First-principles data

Experimentally, Er (P63/mmc) has a volume of 30.64 Å³/atom (diffraction). optB88-vdW gives hcp Er an average volume per atom of 30 Å3/atom.

As measured, K3Cr2P3S12 (P21/c) has a volume of 26.15 Å³/atom (diffraction). r²SCAN+D4 gives K3Cr2P3S12 (space group P21/c) an average volume per atom of 26 Å3/atom.

Experimentally, KPb2Cl5 (P21/c) has a volume of 27.44 Å³/atom (diffraction). r²SCAN+D4 gives potassium lead chloride (KPb2Cl5) (space group P21/c, #14) (remark: it relaxed far from the starting structure) an average volume per atom of 27 Å3/atom.

Measurements on ReSi (P213) find a volume of 13.61 Å³/atom (diffraction). GGA-PBE gives rhenium silicide (ReSi) (space group P213, #198) an average volume per atom of 14 Å3/atom.

As measured, AuSe (C2/m) has a volume of 23.02 Å³/atom (diffraction). GGA-PBEsol gives gold selenide (AuSe) (space group C2/m, #12) an average volume per atom of 22 Å3/atom.

As measured, Ca4Al6WO16 (I-43m) has a volume of 14.85 Å³/atom (diffraction). revPBE+D3 gives sodalite-type Ca4Al6WO16 (space group I-43m, #217) (remark: D3 may have made this false) an average volume per atom of 15 Å3/atom.

In the lab, LaTi2Al20 (Fd-3m) shows a volume of 17.52 Å³/atom (298 K, diffraction). GGA-PBE predicts that intermetallic LaTi2Al20 (space group Fd-3m, #227) has an average volume per atom of 17 Å3/atom.

In the lab, BaCrO4 (Pnma) shows a volume of 15.38 Å³/atom (diffraction). vdW-DF-cx gives barium chromium oxide (BaCrO4) (space group Pnma, #62) an average volume per atom of 15 Å3/atom.

r²SCAN predicts that kagome Fe3Sn2 (space group R-3m, #166) has an average volume per atom of 16 Å3/atom.

GGA-PBEsol predicts that YAu2 (space group I4/mmm) has an average volume per atom of 20 Å3/atom.

PET-OMat (a learned potential that was trained on PBE), at its own relaxed structure and not DFT's predicts that KB3O5 (space group P21/c, #14) has an average volume per atom of 13 Å3/atom.

When EuPO4 (P21/c) is measured, the volume is 11.73 Å³/atom (diffraction). B3LYP predicts that monazite EuPO4 has an average volume per atom of 12 Å3/atom.

optB86b-vdW predicts that EuCdGeSe4 (space group Ama2) has an average volume per atom of 27 Å3/atom.

When CsO2 (I4/mmm) is measured, the volume is 24.55 Å³/atom (diffraction). PET-OMATPES (a learned potential that was trained on r²SCAN), at its own relaxed structure and not DFT's predicts that tetragonal CsO2 has an average volume per atom of 23 Å3/atom.

In experiments on SmRh2 (Fd-3m), the volume is 17.86 Å³/atom (diffraction). revTPSS gives intermetallic SmRh2 (space group Fd-3m, #227) an average volume per atom of 18 Å3/atom.

revTPSS predicts that tetragonal Nb5Ge3 has an average volume per atom of 16 Å3/atom.

In the lab, Bi2MoO6 (Pca21) shows a volume of 13.64 Å³/atom (diffraction). PBE0 gives Bi2MoO6 (space group P21/c) an average volume per atom of 15 Å3/atom.

In experiments on Zn3In2S6 (P3m1), the volume is 22.29 Å³/atom (diffraction). rVV10 predicts that zinc indium sulfide (Zn3In2S6) (space group P3m1, #156) has an average volume per atom of 22 Å3/atom.

In the lab, YbFeO3 (Pnma) shows a volume of 11.01 Å³/atom (diffraction). PBE0 predicts that orthoferrite YbFeO3 (space group Pnma, #62) has an average volume per atom of 11 Å3/atom.

Experiment gives RuAs2 (Pnnm) a volume of 16.61 Å³/atom (diffraction). DFT-LDA gives anduoite (RuAs2) an average volume per atom of 16 Å3/atom.

Experimentally, HfPdSn (F-43m) has a volume of 20.83 Å³/atom (diffraction). DFT-LDA gives half-Heusler HfPdSn (space group F-43m, #216) an average volume per atom of 20 Å3/atom.

Measurements on Ba3Cr2O8 (R-3m) find a volume of 15.74 Å³/atom (diffraction). HSE06+D3 gives barium chromium oxide (Ba3Cr2O8) (space group R-3m, #166) an average volume per atom of 15 Å3/atom.

When NiWO4 (P2/c) is measured, the volume is 10.65 Å³/atom (diffraction). rev-vdW-DF2 predicts that wolframite NiWO4 has an average volume per atom of 11 Å3/atom.

Measurements on Tl4CdI6 (P4/mnc) find a volume of 37.20 Å³/atom (293 K, diffraction). r²SCAN+D3 predicts that Tl4CdI6 (space group P4/mnc) has an average volume per atom of 37 Å3/atom.

In experiments on Na2W2O7 (Cmce), the volume is 14.36 Å³/atom (diffraction). r²SCAN0 gives sodium tungsten oxide (Na2W2O7) (space group Cmce, #64) an average volume per atom of 14 Å3/atom.

Experimentally, LiGaO2 (Pna21) has a volume of 10.75 Å³/atom (diffraction). optB86b-vdW predicts that β-LiGaO2 has an average volume per atom of 11 Å3/atom.

As measured, Tb4GaSbS9 (Aea2) has a volume of 21.94 Å³/atom (293 K, diffraction). HSEsol gives Tb4GaSbS9 (space group Aea2) an average volume per atom of 21 Å3/atom.

r²SCANh gives tungsten telluride (WTe2) (space group Pmn21, #31) an average volume per atom of 28 Å3/atom.

PBE+U predicts that lanthanum nickel oxide (LaNiO2) (space group P4/mmm, #123) has an average volume per atom of 14 Å3/atom.

PBE+D3 gives CuAlTe2 (space group I-42d) an average volume per atom of 27 Å3/atom.

In the lab, GeS2 (Fdd2) shows a volume of 24.82 Å³/atom (diffraction). HSE06+D3 gives orthorhombic GeS2 (space group Fdd2, #43) an average volume per atom of 25 Å3/atom.

In experiments on ErBiW2O9 (Pnma), the volume is 13.79 Å³/atom (293 K, diffraction). r²SCAN+rVV10 predicts that erbium bismuth tungsten oxide (ErBiW2O9) (space group Pnma, #62) has an average volume per atom of 13 Å3/atom.